| Crystal | Symmetry | Case | Theory | Remark | Result | experiment |
|---|---|---|---|---|---|---|
| LuScGaAlO6 | Cm | - | GGA-PBE | - | calculated smallest direct gap 3.494 eV | - |
| B20 RuSi | - | - | HSEsol | doubtful: the step to a band edge, which was taken from another method's bands, may not hold here | calculated Eg 0.63 eV | band gap 0.31 eV (activated resistivity) |
| cubic perovskite BaO3Zr | - | pressure: 6 GPa | HSE06@PBE | - | calculated smallest direct gap 5.334 eV | BaO3Zr (cubic perovskite, Pm-3m) at ambient pressure: smallest direct gap 5.3 eV (Gamma-Gamma) |
| alpha-OSn | - | - | LDA | - | electronic density of states near the Fermi level (within about 0.2 eV) 0.059 states/eV per atom | - |